Computed values

According to r2SCAN meta-GGA, Ca₂Ga₃Al₂ (C2/m) has an avg. Bader charge (Ca) of 1.31 e, an avg. Bader charge (Ga) of -1.14 e and an avg. Bader charge (Al) of 0.39 e.
At the r2SCAN + spin-orbit coupling level, CsPbYCl6 (P312) shows a valence-band spin splitting Δ_v of 20 meV and a conduction-band spin splitting of 240 meV.
At the r2SCAN meta-GGA level, La₂ScSi₂ (P4/mbm) shows a net magnetization of 0.1 μB per atom.
At the r2SCAN meta-GGA level, MnFeAl2 (Pmmm) shows a net magnetization of 0.0 μB per atom. When MnFeAl2 (alloy, Pm-3m) is measured, the saturation moment per atom is 0.4725 μB (5 K, vibrating sample magnetometry).